DFT results

Calculations on Ag(As)⁰ (4-fold site) in CeAgZnAs2 (#156) (calculated in a cell of 30 atoms) with PBE0 yield a calculated widest gap near the Fermi level of 0.806 eV, a calculated gap between filled and empty levels of 0.806 eV, a net spin moment of the cell of 6 μB and a largest spin moment on one atom of 0.987 μB.
Measurements on undoped WSe2 (2H, P63/mmc) find a band gap of 1.2 eV. Calculations on As(Se) in 2H-WSe2 (1-in-16 doping, with +4.5% equibiaxial strain parallel to (0001)) with HSE06 yield a calculated widest gap near the Fermi level of 0.257 eV and a calculated gap between filled and empty levels of 0.000 eV.
In experiments on undoped SiO2 (quartz, P3121), the band gap is 9.0 eV (approximate). With GGA-PBE, we obtain for Ag(Si) (site 4 of 4) in SiO2 (#1) (on 1 of 8 sublattice sites) a calculated widest gap near the Fermi level of 4.045 eV and a calculated gap between filled and empty levels of 0.430 eV.
Experiment gives undoped SiC (6-layer polytype, P63mc) a band gap of 3.02 eV (an indirect gap, less the exciton's binding energy, at 4.2 K, by photoluminescence). Calculations on N(C) (site 2 of 3) in 6H-SiC (5.56% N doping) with rSCAN yield a calculated widest gap near the Fermi level of 2.107 eV and a calculated gap between filled and empty levels of 0.000 eV.
Calculations on Ga4TeSeS2 (P3m1) with PBE0 yield a calculated widest gap near the Fermi level of 1.844 eV and a calculated gap between filled and empty levels of 1.844 eV.
Calculations on a neutral H interstitial in BiAsO4 (P21/c) (24-atom cell) with HSE06@PBE (remark: doubtful) yield a calculated widest gap near the Fermi level of 1.886 eV.
Experiment gives GeS0.25Se0.75 (alloy, Pnma) a band gap of 1.27 eV (nanostructure, diffuse reflectance). With HSE06@PBE, we obtain for ordered GeS0.25Se0.75 (#6) a calculated widest gap near the Fermi level of 1.494 eV and a calculated gap between filled and empty levels of 1.494 eV.
Calculations on Zn16Ga2Se3S6Te9 (Cm) (far pair) with AM05 yield a calculated widest gap near the Fermi level of 0.484 eV and a calculated gap between filled and empty levels of 0.484 eV.